TiPtS₃Se, nanosheet, using the SnPtS₃Se cell parameters by DFT-PBE (remark: doubtful) => EA 5.5 eV
TaRuCo₂ (P4/mmm, tetragonal) by DFT-PBEsol => D(E) averaged from about 0.2 eV below to about 0.2 eV above E_F 1.012 states/eV per atom, mean Fermi velocity ⟨v_F⟩ 3.288 10⁵ m/s, G_Hill 141.8 GPa, VRH Young's modulus 364.4 GPa, elastic stiffness constant C11 403.9 GPa, elastic stiffness constant C12 253.8 GPa
MgIn3 (Pm-3m) by DFT (r2SCAN) => frequency of the lowest Γ-point optical mode (negative values denote imaginary frequencies) 61.29 cm^-1
HfZrTi₂S₈ (P3m1, trigonal) by PBE+D3(BJ) => atomic volume 20 Å3/atom
K3InCl6 (Fm-3m), at 1.5 GPa by DFT-PBEsol (remark: doubtful) => hole effective mass (harmonic mean over directions) 1.875 m0
TiCoPtAl (Pmmm, orthorhombic) by MACE-MPA-0 (machine-learned potential) => atomic volume 14 Å3/atom
Si₃Ge₃N₈ (Pm, monoclinic), under biaxial strain of +1% in the (001) plane by DFT-PBE => cell parameter a 7.945 angstrom, b 3.044 angstrom, length of lattice vector c 7.873 angstrom, D_calc 4.177 g/cc, mean nearest-neighbour (NN) spacing 1.777 angstrom, minimum first-shell coordination distance d_min of Ge 1.830 angstrom
Sc₅Al₂As₇ (C2/m, monoclinic) by SevenNet-l3i5 (machine-learned potential) => formation enthalpy -1.0 eV per atom
Cs₂LiGaI₆ (P4/mmm, tetragonal) by DFT-PBEsol => D_calc 4.777 g/cc, mean nearest-neighbour (NN) spacing 3.032 angstrom, cell parameter a 5.750 angstrom, length of lattice vector c 11.61 angstrom, average distance from the I site to the atoms in its nearest-neighbour shell 2.836 angstrom
YInN₂ (P4/nmm, tetragonal) by PET-MAD-S 1.6 (machine-learned potential) => B_0 154 GPa
Ga₂PAs (Cm, monoclinic), under biaxial strain of +3.6% in the (010) plane by revPBE (remark: doubtful: the gap is so narrow that the bands may be crossed or inverted) => calculated electronic band gap 0.1 eV; vs expt.: unstrained Ga2PAs (alloy, F-43m): band gap = 2.0 eV (300 K)
In₄NPAs₂ (I-4, tetragonal) by PBE+D4 => formation enthalpy -0.1 eV per atom